At the r2SCAN, averaged at 300 K, over all directions level, Zr$_{3}$WN$_{6}$ (Cmc2$_{1}$) shows a mean hole mass of 2.08 mₑ.

According to HSE06, alpha-ZnP$_{2}$ (P4$_{3}$2$_{1}$2) has a computed band gap of 2.16 eV. Experimentally, it has a band gap of 2.22 eV (4.2 K, indirect absorption edge).

According to r²SCAN, the (001) Y$_{4}$P$_{3}$Se surface (I4/mmm) has an adsorption energy of whole H2 in r2SCAN of -0.17 eV.

At the r2SCAN+rVV10 level, SbAsSe3 (P21/c) shows a density of 5.22 g/cm³, an energy above competing phases of 18 meV/atom and a cohesive energy of 2.99 eV/atom.

At the r2SCAN+rVV10 level, In$_{2}$Ge$_{2}$O$_{7}$ (Fd$\bar{3}$m) shows a density of 7.05 g/cm³, an energy above competing phases of -16 meV/atom and a cohesive energy of 4.95 eV/atom.

At the r²SCAN level, a neutral N vacancy in ScTi4N6 (C2/m) (N-rich) shows a defect formation energy of 2.62 eV.

At the an estimate of Ce³⁺'s light (r2SCAN+U ΔSCF and a learned potential's force constants) level, CaGeF6 (R-3) shows an estimated Stokes shift of Ce³⁺ of 0.15 eV and an estimated width of each of Ce³⁺'s two emission bands at 300 K of 160 meV.

According to PBEsol, Cu$_{2}$SnSeS$_{2}$ (Imm2) has a density of 5.25 g/cm³, an energy above competing phases of 24 meV/atom and a states at Fermi level of 0.02 per eV per atom.

At the r²SCAN level, NaFe$_{6}$Ge$_{6}$ (Immm) shows a bulk modulus of 122 GPa.

According to r²SCAN, the (110) Hf$_{4}$C$_{3}$ surface (C2/c) has a surface energy of 2.74 J/m².

According to r²SCAN, the F interstitial in BaMg$_{6}$Ge$_{2}$ (P4/mmm) has a binding energy of one added F atom of 4.54 eV, a volume that one added F atom takes up of 4.8 Å³ and a change of the cell's net moment with one F atom added of 0.00 μB.

At the PBEsol ΔSCF, scaled to measurement level, RbLuO$_{2}$ (R$\bar{3}$m) shows an estimated energy of Ce³⁺'s lowest 4f-5d absorption of 2.24 eV.